DFT results

formula & space group & case & functional & remark & result & experimental value \\
\hline
C40 tantalum disilicide & P6$_{4}$22 & (0001) surface, d$_{slab}$ = 8.7 Å & DFT-LDA & - & theoretical E$_{gap}$ 0.00 eV & bulk TaSi2 (P6422): band gap 0 eV (a metal, no gap) \\
Na$_{4}$OBr$_{2}$ & I4/mmm & (001) surface, d$_{slab}$ = 7.3 Å & DFT (PBE) & - & electron affinity 1.72 eV & - \\
cristobalite-type AlPO4 & I-4 & (100) surface, 7.6 Å film & PBE0@PBE & - & electron affinity 3.91 eV & - \\
Zn$_{3}$SeTe$_{2}$ & P3m1 & - & r2SCAN meta-GGA & - & theoretical widest band gap in the vicinity of the Fermi level 1.162 eV; theoretical HOMO-LUMO energy gap ΔE$_{HL}$ 1.162 eV & - \\
zinc-blende gallium phosphide & F$\bar{4}$3m & - & DFT (PBE) & - & isotropic aggregate V$_{P}$ 6.065 km/s; polycrystalline shear wave velocity 3.603 km/s; Debye temperature Θ$_{D}$ from the average sound velocity 431.6 K & longitudinal speed of sound 6.3 km/s, transverse speed of sound 3.75 km/s, Debye temperature 446 K (sphalerite) \\
rock-salt lead telluride & - & (001) surface, d$_{slab}$ = 16.1 Å & DFT (PBEsol) & - & electron affinity 3.83 eV & PbTe (Fm-3m): electron affinity 4.6 eV \\
Ca-Mn-Bi compound CaMnBi$_{2}$ & P4/nmm & (100) surface, d$_{slab}$ = 4.6 Å & DFT-LDA & not the ground state & theoretical E$_{gap}$ 0.00 eV & bulk CaMnBi2 (P4/nmm): band gap 0 eV (a metal, no gap) \\
AlInPAs & R3m & (11$\bar{2}$0) surface, d$_{slab}$ = 8.2 Å & r2SCAN meta-GGA & - & electron affinity 4.00 eV & - \\
PbSi$_{3}$C$_{3}$Sn & P3m1 & freestanding sheet, 2L & rev-vdW-DF2 & doubtful & vacuum work function 4.28 eV & - \\
GeSi$_{2}$ & Cm & neutral Si vacancy (site 2 of 8), periodic cell with 36 atoms & DFT-LDA & doubtful & M$_{tot}$ per cell 0.277 Bohr magnetons; highest spin moment of any atom 0.084 Bohr magnetons & - \\
Ti-Ta-Al compound TiTaAl$_{4}$ & Amm2 & (010) surface, d$_{slab}$ = 7.7 Å & DFT (PBE) & - & vacuum work function 4.34 eV & - \\
In$_{3}$PAsSb & Imm2 & - & DFT (PBEsol) & without LO-TO splitting & highest Γ-point phonon frequency 284 cm^-1 & - \\